Calculated properties

Task: estimate the PBEsol result for Co4Ni (Immm, orthorhombic) (-1.2% isotropic strain within the (100) plane).
Answer: volume 10.2 Å^3/atom

Q: What does HSE06+D3(BJ) give for AlPS3 (C2/m)?
A: The volume is 21.0 Å^3/atom.

Q: What does r²SCAN give for Ir2Co4AlGa5 (I4/mmm)?
A: The volume is 12.4 Å^3/atom.

Task: estimate the PBEsol result for CuTaGe (I4/mmm, tetragonal).
Answer: polycrystalline shear wave velocity 2.598 km s⁻¹ and Debye temperature from elastic wave velocities 355.8 K

Task: estimate the HSE06 result for SrC2 (C2/c, monoclinic) (constrained to the BaC2 lattice).
Answer: mean nearest-neighbor separation 1.791 angstrom and avg. NN distance at the Sr site (8 neighbors) 3.084 angstrom

Q: What does PET-OMat-S (machine-learned potential) give for Mg3ZnSe2Te2 (R3m, rhombohedral)?
A: The softest optical mode frequency at q = 0 (negative if unstable) is 31.37 cm⁻¹.

Task: estimate the rVV10 result for YClBr2 (C2/m, monoclinic).
Answer: calculated band gap E_g 3.53 eV

Q: What does HSE06 give for MgAuPdZn (F-43m, cubic) (remark: doubtful: it includes the strain energy of another functional's geometry)?
A: The heat of formation is -0.62 eV/atom.

Task: estimate the r²SCAN result for BaTa2O6 (P-31m, trigonal) (+3% isotropic strain within the (11-20) plane).
Answer: lattice parameter a 5.441 angstrom, unit cell dimension c 5.853 angstrom, mass density 6.777 g/cc, mean nearest-neighbor separation 2.072 angstrom, minimum distance from Ta to its nearest neighbors 1.977 angstrom and longest Ta–X distance (X = first-shell neighbor) 2.003 angstrom
Experimentally, unstrained BaTa2O6 (hexagonal, P6/mmm) has a density of 7.65 g/cm³ (experimental density).

Task: estimate the vdW-DF-cx result for Hf3N4 (R-3m, rhombohedral).
Answer: calculated band gap E_g 1.09 eV
In experiments on Hf3N4 (I-43d), the band gap is 2.05 eV (soft X-ray absorption and emission spectroscopy).

Task: estimate the WC result for HfV2N (P4/nmm) (on the lattice of HfTa2N) (remark: doubtful).
Answer: magnetization M 0.24 μ_B/atom

Q: What does TPSSh give for K2CdTe2 (Ibam, orthorhombic)?
A: The calculated E_g^dir is 2.665 eV.

Task: estimate the RS-DDH result for RbRuF6 (R-3m, rhombohedral).
Answer: calculated band gap E_g 6.41 eV

Task: estimate the LDA result for ScYAl2N4 (P2/m, monoclinic) (remark: doubtful: it includes the strain energy of another functional's geometry).
Answer: heat of formation -1.95 eV/atom

Q: What does LDA give for Al3InN2PAs (Pmm2, orthorhombic)?
A: The calculated band gap E_g is 0.00 eV.

Task: estimate the DD-PBE0 result for ordered Sc0.5Al0.5N (P3m1, trigonal) (-2.25% strain applied along the [11-20] axis).
Answer: calculated band gap E_g 4.41 eV

Task: estimate the r2SCAN0 result for Li2AgCl3 (Immm, orthorhombic).
Answer: calculated E_g^dir 5.669 eV

Q: What does ωB97X give for CdI2-type SiS2?
A: The calculated band gap E_g is 6.89 eV.

Task: estimate the r²SCAN result for YNi3ZnAl (P2/m, monoclinic).
Answer: heat of formation -0.49 eV/atom

Q: What does PBEsol+D3(BJ) give for Hg2MgTe3 (Imm2, orthorhombic)?
A: The volume is 33.0 Å^3/atom.

Q: What does TM give for TiCu2 (Cmcm, orthorhombic)?
A: The heat of formation is -0.09 eV/atom.

Task: estimate the BLYP result for Mg2Y2LuIn (P-3m1, trigonal) (-1.5% isotropic strain within the (0001) plane).
Answer: volume 26.6 Å^3/atom

Task: estimate the r²SCAN result for Rb4SeTe (R-3m).
Answer: calculated E_g^dir 2.252 eV

Task: estimate the r2SCAN+rVV10 result for SnTaS3Se (P3m1, trigonal).
Answer: softest optical mode frequency at q = 0 (negative if unstable) 24.12 cm⁻¹